Calculated properties

CuZnInSe$_3$ in Cm, No. 8
functional: r²SCAN
D$_{calc}$: 5.548 g/cm3
mean nearest-neighbor separation: 2.451 Å
lattice parameter along the a axis: 7.067 Å
lattice constant b: 12.21 Å
c lattice constant: 7.075 Å
conventional unit-cell parameter β: 109.5 deg

Lu6Al2O in Fm-3m, on the lattice of Lu6In2O
functional: PBEsol
calculated band-gap energy: 0.0 eV

Zn$_2$SeTe in P3m1, No. 156
functional: Stillinger-Weber (force field)
volume per atom: 26 Å³/atom

Ta$_5$Al in Cmmm, No. 65
functional: PBEsol
volume per atom: 17 Å³/atom

NiAgCu$_2$In$_2$ in P3m1, No. 156
functional: rMS-RPBEl
ΔH$_f$: 0.0 eV/atom

VRh in P4/mmm
functional: AM05
volume per atom: 13 Å³/atom
experimental value: volume 13.58 Å³/atom (diffraction)

YbPd2Pt in P4/mmm, +0.8% biaxial strain in the (001) plane
functional: LDA+SOC
volume per atom: 16 Å³/atom

GaBi in I4/m, on the lattice of InBi
functional: r²SCAN
mean nearest-neighbor separation: 3.022 Å
⟨d⟩ from the Ga site to its 9 NNs: 3.084 Å

Cd$_6$S$_2$Se$_3$Te in Cm, No. 8, +1.6% biaxial strain in the (001) plane
functional: Stillinger-Weber (force field)
E$_{strain}$: 4.355 meV per atom
⟨σ$_∥$⟩ (tension positive): 1.548 GPa

Co$_2$PdNi$_4$ in I4mm, No. 107
functional: MACE-MPA-0 (machine-learned potential)
volume per atom: 12 Å³/atom

LuNi$_4$Ga$_2$Al in R$\bar{3}$m, No. 166, +0.5% biaxial strain in the (10-10) plane
functional: HSE06
volume per atom: 14 Å³/atom

TiNbAl6 in Cmmm
functional: PBEsol
remark: without LO-TO splitting
highest-frequency Γ mode without LO–TO splitting: 380 cm⁻¹